Simulation summary

When BiMgIn (P4/nmm) is calculated with r²SCAN, the average volume per atom is 29 Å³/atom. We ran PET-OMAD-S (machine-learned potential) on SnGe4Pb (I-4m2) and found that its average volume per atom is 28 Å³/atom. When Mg8PbGe3 (Pm-3m) is calculated with PBEsol, the average volume per atom is 23 Å³/atom. When Cu2BaSe2 (I4/mmm) is calculated with PBEsol, the average volume per atom is 21 Å³/atom. Experimentally, Cu2BaSe2 (I4/mmm) has a volume of 21.52 Å³/atom (diffraction). We ran PET-OMAD-S (machine-learned potential) on InGaN2 (R3m) and found that its average volume per atom is 13 Å³/atom. When W2Ti (P-3m1) is calculated with PBEsol, the average volume per atom is 16 Å³/atom. We ran PBEsol on TaKS3 (Pm-3m) and found that its average volume per atom is 22 Å³/atom. When Ag3NiMg4Sb4 (P-43m) is calculated with PET-OMAD-S (machine-learned potential), the average volume per atom is 21 Å³/atom. We ran PET-OMAD-S (machine-learned potential) on α-tin (-0.5% biaxial strain parallel to (001)) and found that its average volume per atom is 35 Å³/atom. When unstrained Sn (Fd-3m) is measured, the volume is 34.19 Å³/atom (diffraction). We ran PBEsol on C (Fd-3m) (at 12 GPa) and found that its average volume per atom is 5 Å³/atom. When C (Fd-3m) at ambient pressure is measured, the volume is 5.67 Å³/atom (303 K, diffraction). We ran PBEsol on ScAu2In (Fm-3m) and found that its average volume per atom is 19 Å³/atom. Experimentally, it has a volume of 18.73 Å³/atom (diffraction). When cubic BaF2 (Fm-3m) (at 4 GPa) is calculated with PET-OMAD-S+D3(BJ) (machine-learned potential), the average volume per atom is 18 Å³/atom. As measured, BaF2 (Fm-3m) at ambient pressure has a volume of 19.86 Å³/atom (diffraction). When TaAg3 (Pm-3m) is calculated with optB86b-vdW, the average volume per atom is 18 Å³/atom. We ran AM05 on NaNCO (R3m) and found that its average volume per atom is 15 Å³/atom. Measurements on it find a volume of 13.93 Å³/atom (diffraction). We ran PBEsol on Ga4SbAs3 (P-43m) and found that its average volume per atom is 24 Å³/atom. When NaSbF6 (Fm-3m) (at 6 GPa) is calculated with PBEsol, the average volume per atom is 16 Å³/atom. Measurements on NaSbF6 (Fm-3m) at ambient pressure find a volume of 17.13 Å³/atom (diffraction).